Simulation summary

Q: What does DFT-PBEsol give for a Co atom occupying a Ni lattice site in InNiO3 [R3c, #161] (1 out of 8)?
A: The cell length a is 5.195 Å, the unit cell dimension c is 13.30 Å, the avg. dopant–NN distance (6 neighbors) is 1.918 Å and the volume change per atom is -0.212 %.

Q: What does DFT-r2SCAN give for Ge6C [R3m, #160]?
A: The cell length a is 3.818 Å and the unit cell dimension c is 65.70 Å.

Q: What does DFT-HSE06 give for sodium manganese trichloride [R-3, #148]?
A: The cell length a is 6.628 Å, the unit cell dimension c is 18.75 Å, the density is 2.575 g cm⁻³, the ⟨dNN⟩ is 2.575 Å and the shortest interatomic distance is 2.530 Å.
Experimentally, it has a = 6.591, c = 18.627 Å (diffraction) and a density of 2.62 g/cm³ (ilmenite type, 293 K, immersion in toluene).

Q: What does DFT-r2SCAN give for a Pd atom occupying a Pt lattice site (8-fold site) in Pt2Te [C2/m, #12] (1 out of 24)?
A: The cell length a is 11.57 Å, the unit cell dimension b is 3.831 Å, the unit cell dimension c is 5.285 Å, the avg. dopant–NN distance (8 neighbors) is 2.832 Å and the volume change per atom is -0.005 %.

Task: estimate the DFT-r2SCAN result for a Li atom occupying a Pd lattice site in Cu3Au-type Pd3Sn (1 out of 24).
Answer: cell length a 3.998 Å, avg. dopant–NN distance (12 neighbors) 2.810 Å and volume change per atom -0.337 %

Q: What does DFT-r2SCAN give for SnGe8Si3 [P1, #1]?
A: The cell length a is 4.023 Å, the unit cell dimension b is 6.973 Å and the unit cell dimension c is 10.62 Å.

Q: What does DFT-r2SCAN give for a Be atom occupying a Ga lattice site (site 2 of 3) in InGa5PAs5 [P2, #3] (1 out of 10)?
A: The cell length a is 5.647 Å, the unit cell dimension b is 5.652 Å, the unit cell dimension c is 8.955 Å, the avg. dopant–NN distance (4 neighbors) is 2.282 Å and the volume change per atom is -2.382 %.

Q: What does r2SCAN+rVV10 give for a Ge atom occupying a Mo lattice site in 2H-molybdenum ditelluride (1 out of 8)?
A: The cell length a is 3.616 Å, the unit cell dimension c is 14.01 Å, the avg. dopant–NN distance (6 neighbors) is 2.821 Å and the volume change per atom is 2.369 %.

Q: What does DFT-r2SCAN give for Ag substituting for Pt (next to 4 Mg and 8 Pt) in MgPt6Bi [P4/mmm] (1 in 24)?
A: The cell length a is 4.012 Å, the unit cell dimension c is 8.150 Å, the avg. dopant–NN distance (12 neighbors) is 2.812 Å and the volume change per atom is 0.415 %.

Task: estimate the DFT-PBEsol result for SrSi2-type barium disilicide.
Answer: cell length a 6.663 Å
As measured, it has a = 6.715 Å (SrSi2 type).

Q: What does DFT-PBEsol give for an As atom occupying a Te lattice site (site 3 of 3) in Hg5SSeTe3 [Cm, #8] (1 out of 9)?
A: The cell length a is 7.684 Å, the unit cell dimension b is 4.439 Å, the unit cell dimension c is 18.43 Å, the avg. dopant–NN distance (4 neighbors) is 2.557 Å and the volume change per atom is -1.621 %.

Task: estimate the DFT-r2SCAN result for delafossite CuInO2 [R-3m].
Answer: cell length a 3.311 Å and unit cell dimension c 17.38 Å
Experiment gives CuInO2 (R-3m) a = 3.29, c = 17.39 Å (3-layer polytype, powder).